Simulation summary

Crystal, Symmetry, Case, Theory, Remark, Highest phonon wavenumber at q = 0 (without LO–TO splitting) [1/cm], measured
Cs5AgCl4, #139, "ε_[001] = -0.8%, uniaxial", DFT (PBEsol), without LO-TO splitting, 139, -
TiPdNiGa, #216, fixed TiPdNiAl cell, HSE06 hybrid DFT, without LO-TO splitting, 230, -
ScTiN, P-6m2, -, r2SCAN meta-GGA, without LO-TO splitting, 610, -
TiRuAl2, #187, -, DFT (PBEsol), without LO-TO splitting, 359, -
Rb3RhH6, #225, -, r2SCAN meta-GGA, without LO-TO splitting, 1934, -
TiIn3, #139, -, PET-OMat-S (machine-learned potential), without LO-TO splitting, 177, -
SrGa2Bi, P4/mmm, on the lattice of SrSn2Bi, DFT (PBEsol), without LO-TO splitting, 127, -
NiSi (nickel monosilicide), #71, -, HSE06 hybrid DFT, doubtful: it relaxed to a cell whose proportions differ from the given one's by over 8%; without LO-TO splitting, 489, "NiSi (Pnma): highest zone-centre phonon 398 cm⁻¹ (film, Raman scattering at room temperature)"